Simulation summary

titanium oxide (Ti7O13) (C2/m)
functional: r2SCAN
B0: 172 GPa

magnesium vanadium oxide (Mg3V3O8) (R-3m)
functional: r2SCAN
B0: 174 GPa

ordered OsSn0.5Si1.5 (C222_1)
functional: r2SCAN
B0: 180 GPa

Ag2Te (P212121)
functional: r2SCAN+rVV10
B0: 62 GPa
lab value: Ag2Te (monoclinic beta-Ag2Te, P21/c): bulk modulus 66.48 GPa (powder, 300 K, high-pressure XRD)

intermetallic La2Hf (I4/mmm)
functional: r2SCAN+rVV10
B0: 37 GPa

Ni2GaSb (Cmcm)
functional: r2SCAN
B0: 133 GPa

radium niobium oxide (RaNbO3) (Pm-3m)
functional: r2SCAN+rVV10
B0: 186 GPa

intermetallic ScZrRu2 (Fm-3m)
functional: r2SCAN
B0: 177 GPa

bismuth magnesium aluminum telluride (BiMg3Al5Te9) (P1)
functional: r2SCAN+rVV10
B0: 32 GPa

yttrium iron silicide (YFe11Si) (P4/nmm)
functional: PBEsol
B0: 155 GPa

intermetallic Sc5Hf2Ta3Os10 (R-3m)
functional: r2SCAN
B0: 233 GPa

Sr5Ta6O20 (P21)
functional: r2SCAN+rVV10
B0: 129 GPa

Na2Pb2Se2Te (R-3m)
functional: r2SCAN
B0: 38 GPa

Ag4InMg14SbTe20 (I-4)
functional: r2SCAN+rVV10
B0: 39 GPa

Mg3Pt4Au2Ga2Bi (I4/mmm)
functional: r2SCAN
B0: 114 GPa

LiAgSiTe3 (Cc)
functional: r2SCAN+rVV10
B0: 31 GPa